Calculated properties

Crystal & Symmetry & System & Theory & Remark & Highest phonon wavenumber at q = 0 (without LO–TO splitting) [cm^-1] & measured \\
\hline
ThMn2Si2 & I4/mmm & - & DFT (PBEsol) & not the ground state; without LO-TO splitting & 388 & - \\
AlYO3 & P3m1, trigonal & - & DFT (PBEsol) & without LO-TO splitting & 730 & - \\
Rb2CaH4 & I4/mmm, tetragonal & -3% biaxial strain in the (110) plane, other dimensions held & WC & without LO-TO splitting & 1236 & - \\
GeS (germanium monosulfide) & R3m, rhombohedral & - & DFT (LDA) & without LO-TO splitting & 128 & - \\
IrCu & P-6m2, hexagonal & +0.75% biaxial strain in the (0001) plane & DFT (PBE) & without LO-TO splitting & 248 & - \\
2H-gallium antimonide & - & +1.2% uniaxial strain along [11-20] & DFT (r2SCAN) & without LO-TO splitting & 224 & unstrained GaSb (zinc blende, F-43m): highest zone-centre phonon = 225.6 cm⁻¹ (Raman scattering) \\
MoTe2 (molybdenum ditelluride) & - & sheet & DFT (PBEsol) & without LO-TO splitting & 295 & - \\
ZnGeN2 & R3m & - & DFT (LDA) & without LO-TO splitting & 785 & ZnGeN2 (Pna21): highest zone-centre phonon = 785.9 cm⁻¹ (single crystal, polarized micro-Raman) \\
CaGa2As2 & R-3m & -2% uniaxial strain along [11-20] & PET-OMAD-S (machine-learned potential) & without LO-TO splitting & 273 & - \\
ZnTe & F-43m & +1% biaxial strain in the (111) plane & DFT (PBE) & without LO-TO splitting & 166 & unstrained ZnTe (F-43m): highest zone-centre phonon = 176.8 cm⁻¹ (inelastic neutron scattering at room temperature) \\
Ga5InP4As2 & Cm, monoclinic & - & PET-OMat-S (machine-learned potential) & without LO-TO splitting & 354 & - \\
TaTiN2 & Imm2, orthorhombic & - & PET-OMat-S (machine-learned potential) & without LO-TO splitting & 594 & - \\